## Sr2Sc2O5 (P4/mmm), -1% [100] uniaxial strain
SevenNet-0 (machine-learned potential) results
E_strain: -0.117 meV atom⁻¹
stress along the uniaxial loading direction (positive for tension): 0.218 GPa

## BiCuO2 (R-3m)
AM05+U results
electron band mass: 0.44 m_0

## HgSbSe2I (C2/m)
HSE06 results
Hg-site bond length averaged over the 6 nearest neighbours: 3.024 Å

## L12 VRh3, -1.6% biaxial strain parallel to (001)
r2SCAN results
atomic volume: 13 Å³ per atom
observed: unstrained VRh3 (Pm-3m): volume = 13.55 Å³/atom (diffraction)

## CoIrNi4Zn2C2 (I4/mmm)
HSE06 results
B_0: 229 GPa

## YTaN2 (P3m1), P3m1 site ordering, fraction of unlike pairs = 25%
r2SCAN results
electronic DOS in a window of about ±0.4 eV centered on the Fermi energy: 0.240 states/eV per atom
total-energy difference E − E(ordered P63/mmc): 206.1 meV atom⁻¹

## orthorhombic NaTaO3 (Pnma)
r2SCAN results
remark: doubtful: it includes the strain energy of another functional's geometry
formation energy from the elements: -2.9 eV/atom
observed: formation enthalpy = -1378 kJ/mol (orthorhombic perovskite, powder, 298 K, oxide melt solution calorimetry with thermochemical cycle)

## Cu2HfTe3 (Imm2)
HSE06 results
calculated bandgap: 1.3 eV

## Si5C3 (P-4m2)
WC results
atomic volume: 13 Å³ per atom

## HfTi4C5 (R-3m), +3% uniaxial strain along [11-20]
r2SCAN results
c lattice constant: 37.79 Å
ρ: 6.590 g/cm^3
mean nearest-neighbour distance: 2.179 Å
minimum first-shell distance around Ti: 2.170 Å
first-shell Ti bond distance (max.): 2.216 Å
mean transverse normal strain: -0.585 %

## SrCo2NiF8 (P2/m)
HSE06 results
remark: not the ground state
calculated bandgap: 4.6 eV

## Mg2AlVO6 (R3)
GW (G₀W₀@HSE06) results
calculated bandgap: 4.4 eV

## ordered Mg0.5Zn0.375Cd0.125Se (C2)
HSE06 results
formation energy from the elements: -1.1 eV/atom

## Co7Ge3Si (P-6m2)
SevenNet-l3i5 (machine-learned potential) results
atomic volume: 12 Å³ per atom

## NiCu6 (R-3)
PBEsol results
atomic volume: 11 Å³ per atom

## Ti2TaC (P63/mmc), at 15 GPa
r2SCAN+SOC results
atomic volume: 13 Å³ per atom

## LiTiPtGa (F-43m), lattice parameters set to LiZrPtGa values
LDA results
remark: doubtful
m_h* (harmonic average over directions): 1.095 m_0

## Ge2Sn4Se5Te (P3m1), +1.5% shear, axes [1-100] and [11-20]
r2SCAN results
mean nearest-neighbour distance: 2.807 Å
minimum first-shell distance around Te: 2.828 Å
first-shell Te bond distance (max.): 3.389 Å

## Hf3TaP4 (P3m1)
BEEF-vdW results
atomic volume: 18 Å³ per atom

## PbCdTe2 (Amm2)
HSE06 results
remark: doubtful: it includes the strain energy of another functional's geometry
formation energy from the elements: -0.3 eV/atom

## BaLi4Sb2 (R-3m)
HSE06 results
electron band mass: 0.38 m_0

## Mn5Zn (Cmmm)
PBEsol results
B_0: 214 GPa

## A15 Mo3Sn (Pm-3n)
r2SCAN results
electronic DOS in a window of about ±0.2 eV centered on the Fermi energy: 0.556 states/eV per atom

## ZrTaAu8 (Cmmm)
EAM (force field) results
remark: doubtful: it relaxed to a cell whose proportions differ from the given one's by over 8%
atomic volume: 18 Å³ per atom

## Ca3GeSe4 (P4/mmm)
MACE-MPA-0 (machine-learned potential) results
atomic volume: 26 Å³ per atom

## Ga3Al5N7P (P3m1)
revPBE0 results
remark: doubtful: the run may have ended in a false, metastable or unconverged electronic or spin state
calculated bandgap: 0.7 eV

## VCr (Imma)
HSE06 results
formation energy from the elements: 0.4 eV/atom

## PbGe3 (P3m1)
LAK results
electronic DOS in a window of about ±0.2 eV centered on the Fermi energy: 0.295 states/eV per atom

## TlMnF3 (Pm-3m), -2% [001] uniaxial strain
LDA+U results
remark: doubtful
m_h* (harmonic average over directions): 3.139 m_0

## CoAlCl6 (C2/m)
r2SCAN+rVV10 results
ρ: 2.967 g/cm^3
mean nearest-neighbour distance: 2.262 Å
a-axis lattice constant: 11.59 Å
unit-cell parameter b: 10.07 Å
c lattice constant: 5.817 Å
cell angle beta (conventional cell): 100.0 deg

## ordered Cd0.5Zn0.5Se0.25Te0.75 (Pmm2)
Stillinger-Weber (force field) results
polycrystalline transverse sound velocity: 1.983 km s⁻¹
elastic Debye temperature θ_D: 213.8 K

## CaRh5 (P6/mmm)
r2SCAN results
formation energy from the elements: -0.1 eV/atom